Computed values

compound & symmetry & system & method & remark & result & experiment \\
\hline
tetragonal Ag1 Au1 Br4 Cl2 Cs2 & I4/mmm & sulfur replacing chlorine, 1-in-8 replacement & r2SCAN & - & theoretical maximum bandgap in the neighbourhood of the Fermi energy 0.301 eV; theoretical HOMO-LUMO gap 0.000 eV & - \\
trigonal Ge3 Se2 Te1 & P3m1 & bromine replacing selenium (site 1 of 2), 1-in-8 replacement & r2SCAN & - & theoretical maximum bandgap in the neighbourhood of the Fermi energy 0.537 eV; theoretical HOMO-LUMO gap 0.000 eV & - \\
MgCu2SiS4 & Pmn21 & Rh substituting for Cu, 1 in 8 & HSE06 & doubtful & theoretical maximum bandgap in the neighbourhood of the Fermi energy 2.008 eV & undoped MgCu2SiS4 (orthorhombic, Pmn21): band gap = 3.2 eV \\
monoclinic Al2 As1 Ga1 P2 & Cm & neutral arsenic vacancy, supercell size: 36 atoms & HSE06 & - & theoretical maximum bandgap in the neighbourhood of the Fermi energy 1.249 eV; theoretical HOMO-LUMO gap 0.000 eV & - \\
triclinic Be1 Cd3 Te6 Zn2 & P1 & manganese replacing zinc (site 1 of 2), 1-in-4 replacement & r²SCAN+rVV10 & - & theoretical maximum bandgap in the neighbourhood of the Fermi energy 1.540 eV; theoretical HOMO-LUMO gap 1.540 eV & - \\
orthorhombic Al2 Ge1 O4 & Ama2 & - & LDA & - & theoretical maximum bandgap in the neighbourhood of the Fermi energy 4.046 eV; theoretical HOMO-LUMO gap 4.046 eV & - \\
orthorhombic BaZnO$_{2}$ (barium zinc oxide) & Pnma & - & HSE06 & - & theoretical maximum bandgap in the neighbourhood of the Fermi energy 3.940 eV; theoretical HOMO-LUMO gap 3.940 eV & - \\
cubic B1 Mg1 O3 Rb1 & P2$_{1}$3 & neutral oxygen vacancy, supercell size: 24 atoms & vdW-DF & - & theoretical maximum bandgap in the neighbourhood of the Fermi energy 2.843 eV; theoretical HOMO-LUMO gap 2.843 eV & - \\
tetragonal ordered Mg$_{0.4}$Cd$_{0.6}$Se & I$\bar{4}$m2 & - & mBEEF & - & theoretical maximum bandgap in the neighbourhood of the Fermi energy 2.047 eV; theoretical HOMO-LUMO gap 2.047 eV & - \\
orthorhombic Ta$_{2}$O$_{5}$ (ditantalum pentoxide) & Cmmm & ruthenium replacing tantalum, 1-in-8 replacement & HSE06 & - & theoretical maximum bandgap in the neighbourhood of the Fermi energy 2.062 eV; theoretical HOMO-LUMO gap 2.062 eV; total spin moment per cell 3 μ_B & Ta2O5 (phase not stated): band gap = 4.0 eV (n-type) \\
tetragonal barium metatitanate & P4mm & strontium replacing barium, dopant: Sr, 25% & PBEsol & - & theoretical maximum bandgap in the neighbourhood of the Fermi energy 1.855 eV; theoretical HOMO-LUMO gap 1.855 eV & undoped BaTiO3 (tetragonal, P4mm): band gap = 3.3 eV \\
monoclinic ordered GeS$_{0.125}$Se$_{0.625}$Te$_{0.25}$ & Pm & - & HSE06 & - & theoretical maximum bandgap in the neighbourhood of the Fermi energy 1.242 eV; theoretical HOMO-LUMO gap 1.242 eV & - \\
monoclinic Be2 Hg5 Te7 & Cm & neutral tellurium vacancy (site 1 of 7), supercell size: 42 atoms & B1WC & - & theoretical maximum bandgap in the neighbourhood of the Fermi energy 0.630 eV; theoretical HOMO-LUMO gap 0.630 eV & - \\
orthorhombic Ba1 Cd1 S2 & Pnma & thallium replacing cadmium, 1-in-8 replacement & HSE06 & - & theoretical maximum bandgap in the neighbourhood of the Fermi energy 1.230 eV; theoretical HOMO-LUMO gap 0.000 eV & - \\
hexagonal Li$_{2}$CO$_{3}$ (dilithium carbonate) & P6$_{3}$/mcm & neutral oxygen self-interstitial, supercell size: 36 atoms & BLYP & - & theoretical maximum bandgap in the neighbourhood of the Fermi energy 4.074 eV; theoretical HOMO-LUMO gap 4.074 eV & undoped Li2CO3 (C2/c): optical gap = 7.5 eV (roughly, between 7.1 and 7.6 eV by the onset's assumed shape, at 295 K, by reflection electron energy loss spectroscopy) \\
monoclinic F5 Sr1 Y1 & C2/c & chlorine replacing fluorine (2-fold site), 1-in-20 replacement & PBEsol & - & theoretical maximum bandgap in the neighbourhood of the Fermi energy 6.553 eV; theoretical HOMO-LUMO gap 6.553 eV & - \\
trigonal O6 Os1 Sr2 & P$\bar{3}$ & scandium replacing strontium, 1-in-6 replacement & PBEsol0 & - & theoretical maximum bandgap in the neighbourhood of the Fermi energy 1.537 eV; theoretical HOMO-LUMO gap 0.537 eV; total spin moment per cell 1 μ_B; maximum spin magnetic moment on a single atom 0.264 μ_B & - \\
gamma-TaNO & - & germanium replacing tantalum (next to 3 N and 3 O), 1-in-12 replacement & HSE06 & - & theoretical maximum bandgap in the neighbourhood of the Fermi energy 1.736 eV; theoretical HOMO-LUMO gap 1.736 eV; total spin moment per cell 1 μ_B; maximum spin magnetic moment on a single atom 0.601 μ_B & undoped TaNO (C2/m): optical gap = 2.15 eV (roughly, at an unstated temperature) \\
CoSb2-type iridium dinitride & - & - & LDA & - & theoretical maximum bandgap in the neighbourhood of the Fermi energy 0.365 eV; theoretical HOMO-LUMO gap 0.365 eV & - \\
rhombohedral ordered AlP$_{0.5}$Sb$_{0.5}$ & R3m & tellurium replacing antimony (site 2 of 2), 1-in-8 replacement & HSE06 & - & theoretical maximum bandgap in the neighbourhood of the Fermi energy 0.973 eV; theoretical HOMO-LUMO gap 0.000 eV & - \\
chalcopyrite copper aluminium ditelluride & - & - & HSE06 & - & theoretical maximum bandgap in the neighbourhood of the Fermi energy 2.222 eV; theoretical HOMO-LUMO gap 2.222 eV & band gap = 2.06 eV \\
trigonal Cu1 Mg1 P2 Y1 & P3m1 & silver replacing magnesium, 1-in-9 replacement & HSE06 & - & theoretical maximum bandgap in the neighbourhood of the Fermi energy 0.699 eV; theoretical HOMO-LUMO gap 0.000 eV & - \\
InGaP2 & P-4m2 & - & HSE06 & - & theoretical maximum bandgap in the neighbourhood of the Fermi energy 1.804 eV; theoretical HOMO-LUMO gap 1.804 eV & InGaP2 (phase not stated): band gap = 1.83 eV (p-type) \\
Ga4Al3AsSb6 & Cm & Si substituting for Ga (site 3 of 4), 1 in 12 & HSE06 & - & theoretical maximum bandgap in the neighbourhood of the Fermi energy 0.289 eV; theoretical HOMO-LUMO gap 0.000 eV & - \\
tetragonal Ag1 Cu1 Ge1 Hg1 Te4 & I$\bar{4}$ & - & PBEsol0+SOC & doubtful & theoretical maximum bandgap in the neighbourhood of the Fermi energy 0.836 eV; theoretical HOMO-LUMO gap 0.836 eV & - \\
monoclinic ordered Ga$_{0.8}$Al$_{0.2}$As$_{0.4}$Sb$_{0.6}$ & Cm & - & AM05 & - & theoretical maximum bandgap in the neighbourhood of the Fermi energy 0.264 eV; theoretical HOMO-LUMO gap 0.264 eV & - \\
rhombohedral In2 P2 Sr1 & R$\bar{3}$m & cadmium replacing indium, 1-in-14 replacement & HSE06 & - & theoretical maximum bandgap in the neighbourhood of the Fermi energy 0.699 eV; theoretical HOMO-LUMO gap 0.000 eV & - \\
LiZn2GaSe4 & I-42m & Al substituting for Ga, 1 in 4 & PBE0 & - & theoretical maximum bandgap in the neighbourhood of the Fermi energy 3.423 eV; theoretical HOMO-LUMO gap 3.423 eV & - \\
Sb1 Sc1 Se2 Te1 & - & nanosheet & HSE06 & - & theoretical maximum bandgap in the neighbourhood of the Fermi energy 1.527 eV; theoretical HOMO-LUMO gap 1.527 eV & - \\
cubic Hf1 K2 O6 Po1 & Fm$\bar{3}$m & tantalum replacing hafnium, 1-in-4 replacement & r²SCAN-L & - & theoretical maximum bandgap in the neighbourhood of the Fermi energy 1.804 eV; theoretical HOMO-LUMO gap 0.000 eV & - \\
tetragonal Al1 As7 Ga6 & I$\bar{4}$m2 & - & PBEsol & - & theoretical maximum bandgap in the neighbourhood of the Fermi energy 0.598 eV; theoretical HOMO-LUMO gap 0.598 eV & - \\
monoclinic ZnC$_{4}$H$_{2}$O$_{4}$ & C2/c & silicon replacing carbon (next to 1 H), 1-in-16 replacement & DD-r²SCANH & - & theoretical maximum bandgap in the neighbourhood of the Fermi energy 5.316 eV; theoretical HOMO-LUMO gap 5.316 eV & - \\